Calculated properties

Q: What does rVV10 give for SbPbF7 (P-1) (at 4 GPa)?
A: The mean atomic volume is 13.1 A^3/atom.

Task: estimate the HSEsol+SOC result for CsRhS2 (cesium rhodium sulfide) (R3m, No. 160).
Answer: mean atomic volume 21.5 A^3/atom

Q: What does MACE-MPA-0 (machine-learned potential) give for Ti4InPbN2 (P-6m2)?
A: The mean atomic volume is 15.0 A^3/atom.

Task: estimate the DFT (PBEsol) result for Rh2Ni3 intermetallic (I4/mmm, No. 139).
Answer: mean atomic volume 11.7 A^3/atom

Task: estimate the DFT (PBEsol) result for Pb2FeNbO6 (lead iron niobium oxide) (Fm-3m, No. 225) (remark: not the ground state).
Answer: mean atomic volume 12.6 A^3/atom

Task: estimate the HSE06 hybrid DFT result for α-magnesium pyrovanadate (uniaxial strain ∥ [010]: -2%).
Answer: mean atomic volume 11.6 A^3/atom
In experiments on unstrained Mg2V2O7 (P21/c), the volume is 11.74 Å³/atom (diffraction).

Task: estimate the r2SCAN meta-GGA result for Ru2NiCuAl2 (P4mm) (-1% uniaxial strain along [100]).
Answer: mean atomic volume 12.6 A^3/atom

Q: What does r2SCAN meta-GGA give for Ag3LaGa2O6 (silver lanthanum gallium oxide) (C2/m, No. 12) (uniaxial strain ∥ [100]: -1%)?
A: The mean atomic volume is 13.9 A^3/atom.

Q: What does MACE-MPA-0+D3(BJ) (machine-learned potential) give for ZrPtS4 (P2/m)?
A: The mean atomic volume is 20.3 A^3/atom.

Task: estimate the r²SCAN+D3(BJ) result for Freon 13 (CClF3) (Cmc21, No. 36) (remark: doubtful: two programs disagree under rev-vdW-DF2).
Answer: mean atomic volume 15.2 A^3/atom

Q: What does r2SCAN meta-GGA give for ordered Ga0.8Al0.2As0.6Sb0.4 (Imm2, No. 44)?
A: The mean atomic volume is 25.1 A^3/atom.

Q: What does optB86b-vdW give for USn (Pm-3m)?
A: The mean atomic volume is 25.5 A^3/atom.

Task: estimate the PET-OMat-S (machine-learned potential) result for Ag3CuSe6Si2 (P1, No. 1) (pressurized to 2 GPa).
Answer: mean atomic volume 23.3 A^3/atom

Q: What does MACE-MPA-0+D3(BJ) (machine-learned potential) give for Bi3Sb2ScTe9 (P3m1, No. 156)?
A: The mean atomic volume is 32.2 A^3/atom.

Q: What does r2SCAN meta-GGA give for ordered YSc0.5In0.5N2 (Fmmm, No. 69)?
A: The mean atomic volume is 13.4 A^3/atom.

Task: estimate the r2SCAN meta-GGA result for TaCu intermetallic (Pm-3m, No. 221).
Answer: mean atomic volume 14.9 A^3/atom